We ran PBEsol on H2La2SSe in P-3m1, trigonal (remark: without LO-TO splitting) and found that its top optical phonon is 1054 cm-1. When the Hf-Zn-Al compound Hf2ZnAl3 in R-3m, rhombohedral is calculated with r2SCAN (remark: without LO-TO splitting), the top optical phonon is 488 cm-1. We ran r2SCAN on alpha-cristobalite GeO2 (ε_biax = -1% in the (100) plane) (remark: without LO-TO splitting) and found that its top optical phonon is 947 cm-1. As measured, unstrained GeO2 (rutile-type, P42/mnm) has a highest zone-centre phonon of 873 cm⁻¹ (300 K, micro-Raman spectroscopy). We ran HISS on the Ni-Zn-Al compound NiZn2Al6 in P-62m, hexagonal (remark: without LO-TO splitting) and found that its top optical phonon is 333 cm-1. We ran r2SCAN on the strontium indium oxide Sr2In2O5 in C2/m, monoclinic (remark: without LO-TO splitting) and found that its top optical phonon is 577 cm-1. We ran vdW-DF on HfS2Te2Zr in P-3m1, trigonal (ε_biax = +1.5% in the (0001) plane) (remark: without LO-TO splitting) and found that its top optical phonon is 280 cm-1. When Cd2ZnSTe2 in Imm2 is calculated with PBEsol (remark: without LO-TO splitting), the top optical phonon is 247 cm-1. When Al2AsIn3Sb4 in R3m, rhombohedral (-1.5% (0001) biaxial strain, out-of-plane dimension fixed) is calculated with PBEsol (remark: without LO-TO splitting), the top optical phonon is 354 cm-1. When Cd4S3Se in I4/mmm, tetragonal (uniaxial strain ε = +2% along [100]) is calculated with MACE-MPA-0 (machine-learned potential) (remark: without LO-TO splitting), the top optical phonon is 237 cm-1. When HgSe2Te2Zn3 in R3m, rhombohedral is calculated with Stillinger-Weber (force field) (remark: without LO-TO splitting), the top optical phonon is 311 cm-1. When CoPdAgIn in Pmmm is calculated with MACE-MPA-0 (machine-learned potential) (remark: without LO-TO splitting), the top optical phonon is 175 cm-1. We ran AM05 on the strontium lanthanum bismuth oxide Sr2LaBiO6 in R-3, rhombohedral (remark: without LO-TO splitting) and found that its top optical phonon is 597 cm-1.